{"compound": "Ni2VS4", "space_group": "C2/m", "method": "DFT-r2SCAN", "largest atomic moment [μB]": 1.32, "magnetisation [T]": 0.00, "size of the spin polarisation at Fermi level [%]": 0.0}
{"compound": "LiVO2", "space_group": "C2/m", "method": "DFT-r2SCAN", "density [g/cm³]": 4.25, "energy above competing phases [meV/atom]": 32, "cohesive energy [eV/atom]": 5.53, "lab value": "LiVO2 (R-3m): density 4.4 g/cm³"}
{"compound": "Hf2TaW2C5", "space_group": "I4/mmm", "method": "DFT-r2SCAN", "formation energy [eV per atom]": -0.45}
{"compound": "CuGaSiSe4", "space_group": "I-4", "method": "r2SCAN+rVV10", "net magnetic moment [μB per atom]": 0.00}
{"compound": "Ir2P3H9", "space_group": "R32", "method": "DFT-HSE06", "calculated band gap [eV]": 2.41}
{"compound": "CsAgP2", "space_group": "C2/m", "method": "r2SCAN+rVV10", "net magnetic moment [μB per atom]": 0.00}
{"compound": "LuMnC", "space_group": "P4_2/mmc", "method": "DFT-PBE", "volume [Å³ per atom]": 15.0}
{"compound": "CsNa2MnS4", "space_group": "I-42m", "method": "DFT-PBE", "volume [Å³ per atom]": 28.4}
{"compound": "BaSi6ON8", "space_group": "Pnnm", "method": "DFT-r2SCAN", "density [g/cm³]": 3.77, "cohesive energy [eV/atom]": 5.98}
{"compound": "CoMo4O6(OH)2", "space_group": "C2", "method": "r2SCAN+U", "calculated band gap [eV]": 2.64}
{"compound": "KGaSn2Se6", "space_group": "P1", "method": "r2SCAN+rVV10", "volume [Å³ per atom]": 29.8}
{"compound": "MnPtSe3", "space_group": "R-3", "method": "r2SCAN+rVV10", "largest atomic moment [μB]": 4.18, "magnetisation [T]": 0.00, "lead of parallel spins over the best other order [meV per magnetic atom]": -79}
{"compound": "Sr2Ca5Ir3N10", "space_group": "P4mm", "method": "DFT-r2SCAN", "density [g/cm³]": 5.68, "energy above competing phases [meV/atom]": 28, "cohesive energy [eV/atom]": 4.87, "states at Fermi level [per eV per atom]": 0.10}
{"compound": "MgTiN2", "space_group": "I41/amd", "system": "no spin", "method": "DFT-r2SCAN", "formation energy [eV per atom]": -1.53}
{"compound": "WMoRu2", "space_group": "Pmm2", "method": "DFT-r2SCAN", "density [g/cm³]": 13.58, "energy above competing phases [meV/atom]": 187, "cohesive energy [eV/atom]": 6.39, "states at Fermi level [per eV per atom]": 0.71}
{"compound": "K3Cu3P2", "space_group": "R-3m", "method": "DFT-HSE06", "formation energy [eV per atom]": -0.41}
{"compound": "KNa2Hg3Sb3", "space_group": "P-62m", "method": "HSEsol", "volume [Å³ per atom]": 32.0}
{"compound": "LaHgCd", "space_group": "P6/mmm", "method": "DFT-r2SCAN", "density [g/cm³]": 9.35, "energy above competing phases [meV/atom]": 5, "cohesive energy [eV/atom]": 2.32, "states at Fermi level [per eV per atom]": 0.73}
{"compound": "ScTa2B4", "space_group": "Immm", "method": "DFT-PBE", "density [g/cm³]": 9.99, "energy above competing phases [meV/atom]": -13, "cohesive energy [eV/atom]": 7.33, "states at Fermi level [per eV per atom]": 0.21}
{"compound": "CsLuO2", "space_group": "P6_3/mmc", "method": "r2SCANh", "volume [Å³ per atom]": 17.6}
{"compound": "KRh2B2", "space_group": "Fddd", "method": "DFT-r2SCAN", "formation energy [eV per atom]": -0.24}
{"compound": "W7Al2", "space_group": "I4/mmm", "system": "spin-paired calculation", "method": "DFT-r2SCAN", "volume [Å³ per atom]": 15.6}
{"compound": "Al2SiCN2", "space_group": "Cmc2_1", "method": "DFT-r2SCAN", "volume [Å³ per atom]": 10.4}
{"compound": "Ta4Be2C3N3", "space_group": "R-3m", "method": "DFT-r2SCAN", "volume [Å³ per atom]": 10.2}
{"compound": "NbSeBr", "space_group": "C2/m", "method": "DFT-r2SCAN", "formation energy [eV per atom]": -1.08}
{"compound": "Ac2MgO4", "space_group": "I4/mmm", "method": "DFT-HSE06", "net magnetic moment [μB per atom]": 0.00}
{"compound": "RbInTe2", "space_group": "C2/c", "method": "DFT-PBE", "formation energy [eV per atom]": -0.70}
{"compound": "Ag2MoCl4", "space_group": "P4/mcc", "method": "r2SCAN+U+rVV10", "calculated least direct gap [eV]": 2.72}
{"compound": "CsAlMo2O8", "space_group": "P-3", "method": "DFT-r2SCAN", "volume [Å³ per atom]": 17.7, "lab value": "CsAlMo2O8 (P-3m1): volume 17.87 Å³/atom (diffraction)"}
{"compound": "Ba2VWO6", "space_group": "Fm-3m", "method": "r2SCAN+rVV10", "density [g/cm³]": 7.72, "cohesive energy [eV/atom]": 6.47}
{"compound": "Cs2CdPdCl6", "space_group": "Fm-3m", "method": "r2SCAN+rVV10", "lead of parallel spins over the best other order [meV per magnetic atom]": -117}
{"compound": "Rh4Pt4In2P", "space_group": "P4/mmm", "method": "DFT-r2SCAN", "density [g/cm³]": 14.27, "energy above competing phases [meV/atom]": 58, "cohesive energy [eV/atom]": 5.24, "states at Fermi level [per eV per atom]": 0.64}